First-principles data

HSE06 gives Y2CoAl3 (space group Cm) a DOS within ~0.2 eV of E_F of 0.583 states/eV per atom.

HSE06 predicts that CaLaS2F (space group P4/nmm) has a formation energy of -2.76 eV/atom.

LDA predicts that TaMoN (space group P4/nmm) has an average volume per atom of 12.0 Å^3/atom. As measured, it has a volume of 12.34 Å³/atom (diffraction).

HSE06 gives W2IrCo (space group P4/mmm) a formation energy of 0.09 eV/atom.

PBEsol gives PdCuMg2 (space group P4/mmm) a G_VRH of 34.07 GPa, a polycrystalline Young's modulus (Hill) of 90.84 GPa, an elastic constant C11 of 162.8 GPa, an elastic constant C12 of 26.78 GPa, an elastic constant C13 of 80.40 GPa and an elastic constant C33 of 115.1 GPa.

DD-RSH-CAM gives LiHfPtAl (space group F-43m) a computed direct gap E_g,dir of 2.171 eV.

PBEsol gives Mg3ZnSeTe3 (space group Cm) a formation energy of -0.78 eV/atom.

HSE06 gives Mg2In2O5 (space group R3m) (uniaxial strain ε = -1.5% along [0001]) a computed direct gap E_g,dir of 3.140 eV.

PBEsol gives In2Al4N5P (space group P3m1) an elastic constant C33 of 274.2 GPa, an elastic constant C44 of 47.37 GPa, a ν (Hill average) of 0.324, a theoretical Vickers hardness (H_v, empirical model) of 8.734 GPa, a polycrystalline longitudinal sound velocity of 7.009 km/s and a polycrystalline transverse sound velocity of 3.579 km/s.

optPBE-vdW gives Zn6TiO8 (space group Fm-3m) an average volume per atom of 10.9 Å^3/atom.

optB88-vdW predicts that HfPdCoSi2 (space group I-4m2) has a DOS within ~0.2 eV of E_F of 0.640 states/eV per atom.

HSE06 gives HfZr2VN4 (space group P3m1) a DOS within ~0.2 eV of E_F of 0.369 states/eV per atom.

PET-OMAD-S (machine-learned potential) predicts that In3Al2N2P3 (space group R3m) (uniaxial strain ε = -1.2% along [1-100]) has an average volume per atom of 19.0 Å^3/atom.

r²SCAN predicts that TiTaWAl (space group Imm2) has an average volume per atom of 16.4 Å^3/atom.

SevenNet-0 (machine-learned potential) gives orthorhombic Ba2SiO4 (space group Pnma) an average volume per atom of 16.7 Å^3/atom. In experiments on it, the volume is 15.84 Å³/atom (diffraction).

vdW-DF-cx gives BaSrPdAg (space group Amm2) (+2% equibiaxial strain in (001)) a DOS within ~0.2 eV of E_F of 0.517 states/eV per atom, a ⟨v_F⟩ of 4.911 10⁵ m/s, a strain energy E_s of 4.551 meV/atom and a direction-averaged in-plane stress σ_ip (positive for tension) of 1.202 GPa.

HSE06 gives RbAu5 (space group P6/mmm) (remark: doubtful: it includes the strain energy of another functional's geometry) a formation energy of -0.16 eV/atom.

PBEsol predicts that cubic Mg2Si (uniaxial strain ε = +1% along [111]) has an average volume per atom of 21.2 Å^3/atom. In experiments on unstrained Mg2Si (Fm-3m), the volume is 21.34 Å³/atom (diffraction).

r2SCAN+SOC gives PbGe3 (space group C2/m) (remark: doubtful: it includes the strain energy of another functional's geometry) a formation energy of 0.17 eV/atom.

PBEsol+D3 gives Sn3CdZn2O6 (space group P3m1) a DOS within ~0.4 eV of E_F of 0.177 states/eV per atom.

vdW-DF2 gives Tl3VSe4 (space group I-43m) a formation energy of -0.66 eV/atom.

PBEsol gives YNbS4 (space group I4_1/a) (remark: doubtful: the cell is unstable against strain in DFT) an elastic constant C11 of 103.0 GPa, an elastic constant C12 of 71.79 GPa, an elastic constant C13 of 47.30 GPa, an elastic constant C33 of 90.03 GPa and an elastic constant C44 of 2.24 GPa.

r²SCAN gives AgInBr4 (space group I-4) (pressurized to 3 GPa) a lowest zone-centre optic mode frequency (negative when imaginary) of 35.90 cm^-1.

MACE-MPA-0 (machine-learned potential) gives BaLa2SnO6 (space group R3) a G_VRH of 34.37 GPa, a polycrystalline Young's modulus (Hill) of 92.09 GPa, an elastic constant C11 of 178.9 GPa, an elastic constant C12 of 97.64 GPa, an elastic constant C13 of 61.06 GPa and an elastic constant C33 of 109.4 GPa.

PBEsol gives Mg2SeTe (space group I-42d) an average volume per atom of 29.5 Å^3/atom.

optB88-vdW predicts that TaCuGe2 (space group P4/nmm) has a computed bandgap energy of 0.00 eV.

r²SCAN gives TiNbCo4Al2 (space group Pmm2) an intrinsic resistivity at 300 K of 72.7 μΩ cm.

MS2 predicts that LiRuF6 (space group R-3) has a highest spin magnetic moment among all atomic sites of 2.132 Bohr magnetons.

HSE06 predicts that BaRhO6I (space group P312) has a computed direct gap E_g,dir of 3.545 eV.

r²SCAN predicts that BePbSn2Te4 (space group P2/m) has a DOS within ~0.2 eV of E_F of 0.085 states/eV per atom.

GW (G0W0 from HSE06) predicts that CdHg2ZnS4 (space group Cm) (-1.5% uniaxial strain along [100], other dimensions held) has a computed bandgap energy of 1.55 eV.

PBEsol predicts that CsTlHgS2 (space group P2/c) has an electron effective mass of 0.37 m_e.